DFT results

As measured, K3Bi (P63/mmc) has a formation enthalpy of -226.4 kJ/mol. Calculations on hexagonal K3Bi [P63/mmc] with PBEsol yield a heat of formation of -0.29 eV atom⁻¹. With PBEsol, we obtain for the Rh-Ni compound RhNi$_2$ [P$\bar{3}$m1, no. 164] a density ρ of 10.42 g/cc, an average nearest-neighbor distance of 2.488 Å, a unit-cell parameter a of 2.571 Å, a lattice constant c of 6.132 Å and an average distance from the Ni site to its 12 nearest neighbors of 2.539 Å. With PBEsol, we obtain for InGaAl4Sb6 [P3m1] (remark: doubtful: it includes the strain energy of another functional's geometry) a heat of formation of -0.09 eV atom⁻¹. Calculations on hexagonal vanadium disilicide with PBEsol yield a DOS near E$_F$ (about ±0.2 eV) of 0.583 states/eV per atom. Calculations on ordered Sc$_{0.8}$Al$_{0.2}$N [R$\bar{3}$m, no. 166] (uniaxially strained by +2.4% along [0001], zero transverse strain) with PBEsol yield an average nearest-neighbor distance of 2.206 Å, a shortest N–neighbor distance in the first coordination shell of 2.134 Å and a longest N bond length in the first coordination shell of 2.238 Å. In experiments on Ga0.5In0.5N (alloy, wurtzite, P63mc), the band gap is 1.75 eV (film, 295 K, optical absorption). Calculations on ordered Ga$_{0.5}$In$_{0.5}$N [P4/nmm, no. 129] with HSE06 yield a computed E$_g$ of 1.45 eV. Calculations on famatinite-type Cu$_3$AsSe$_4$ (-1.5% uniaxial strain parallel to [001]) with PBEsol yield a DOS near E$_F$ (about ±0.2 eV) of 0.323 states/eV per atom, an E(ε) − E(0) of 0.593 meV/atom and a σ$_{uniaxial}$ (tensile > 0) of -0.596 GPa. Experiment gives PbHfO3 (perovskite, Pbam) at ambient pressure a band gap of 3.4 eV (optical measurement). Calculations on cubic PbHfO3 [Pm-3m] (at 3 GPa) with PBEsol yield a computed E$_g$ of 2.40 eV. With GW (G₀W₀@LDA), we obtain for ordered Sc$_{0.5}$In$_{0.5}$N [P4/mmm, no. 123] (under an applied pressure of 4.5 GPa) a computed E$_g$ of 1.26 eV. In experiments on LiCl (Fm-3m), the shear modulus is 19.23 GPa (rock salt, 295 K, Hill average of single-crystal constants, ultrasonic pulse), the Young's modulus is 47.97 GPa (NaCl structure, polycrystal, 298 K, Voigt-Reuss-Hill average of single-crystal constants, from single-crystal elastic constants), the C11 is 49.27 GPa (single crystal, 300 K), the C12 is 22.6 GPa (300 K), the C44 is 24.89 GPa (NaCl type, single crystal, 299 K) and the Poisson's ratio is 0.217 (rock salt, 300 K, Hill average of measured single-crystal constants, ultrasonic pulse). Calculations on B1 lithium chloride with SevenNet-0 (machine-learned potential) yield a G$_{VRH}$ of 22.30 GPa, a polycrystalline Young's modulus (Hill) of 56.82 GPa, an elastic stiffness c11 of 66.36 GPa, an elastic stiffness c12 of 29.70 GPa, an elastic stiffness c44 of 25.42 GPa and a ν$_{VRH}$ of 0.274. Experimentally, GeTe (R3m) has a hole mass of 0.3 m_e (2e+20 carriers per cm³, density-of-states). Calculations on alpha-germanium monotelluride [R3m, no. 160] with mBJ yield a hole conductivity effective mass (directional harmonic mean) of 0.178 m₀. With PBEsol, we obtain for the Mn-Fe-Co-Ni compound Mn$_2$FeCoNi$_{12}$ [I4/mmm, no. 139] a computed E$_g$ of 0.00 eV. Calculations on Cd$_2$ZnTe$_3$ (cadmium zinc telluride) [P3m1, no. 156] (-3.6% biaxial strain parallel to (0001), zero out-of-plane strain) with PBE yield an average nearest-neighbor distance of 2.711 Å, a shortest Cd–neighbor distance in the first coordination shell of 2.775 Å and a longest Cd bond length in the first coordination shell of 2.801 Å. Calculations on GeScSbSe$_2$Te$_2$ [I$\bar{4}$m2, no. 119] (-2.4% uniaxial strain parallel to [001]) with r2SCAN (remark: doubtful) yield a DOS near E$_F$ (about ±0.2 eV) of 0.101 states/eV per atom. With PBEsol, we obtain for Mg$_3$Ti$_2$O$_7$ (magnesium titanium oxide) [Cmc2$_1$, no. 36] (ε$_{biax}$ = +1.2% in the (001) plane) an electron effective mass of 2.67 m₀. Calculations on La$_2$PbSnO$_6$ (lanthanum lead tin oxide) [R$\bar{3}$, no. 148] with PBE (remark: without LO-TO splitting) yield a top zone-centre optical mode of 565 cm^-1. With r2SCAN, we obtain for YScV$_2$Si$_4$S$_4$ [I4mm, no. 107] (+2.4% biaxial strain parallel to (001), zero out-of-plane strain) a DOS near E$_F$ (about ±0.4 eV) of 0.445 states/eV per atom and an average in-plane stress (tensile positive) of 6.206 GPa. As measured, ZnO (Fm-3m) has a = 4.28 Å (NaCl type) and a density of 6.91 g/cm³ (rock salt). Calculations on rock-salt ZnO [Fm-3m] with PBEsol yield a unit-cell parameter a of 4.274 Å, a density ρ of 6.923 g/cc and an average nearest-neighbor distance of 2.137 Å. Calculations on ordered Cd$_{0.5}$Zn$_{0.5}$S$_{0.5}$Se$_{0.5}$ [P3m1, no. 156] (+2% biaxial strain parallel to (0001), zero out-of-plane strain) with Stillinger-Weber (force field) yield an E(ε) − E(0) of 9.623 meV/atom and an average in-plane stress (tensile positive) of 3.180 GPa. With vdW-DF, we obtain for lead zirconium oxide [Amm2, no. 38] (ε$_{biax}$ = -1% in the (001) plane) an electron effective mass of 0.37 m₀. When unstrained SiO2 (rutile (stishovite), P42/mnm) is measured, the highest zone-centre phonon is 967 cm⁻¹ (Raman scattering). With non-SCC DFTB (tight binding), we obtain for silicon dioxide [I4$_1$/amd, no. 141] (-0.8% uniaxial strain parallel to [100]) (remark: without LO-TO splitting) a top zone-centre optical mode of 1060 cm^-1. Calculations on VWO$_5$ (vanadium tungsten oxide) [Pmn2$_1$, no. 31] (ferromagnetic order) with PBEsol yield a computed E$_g$ of 0.00 eV. With PBEsol, we obtain for phosphorus pentaselenide [Fdd2, no. 43] a hole conductivity effective mass (directional harmonic mean) of 0.833 m₀. Calculations on corundum (aluminium oxide) with PBE (remark: doubtful) yield a hole conductivity effective mass (directional harmonic mean) of 1.239 m₀.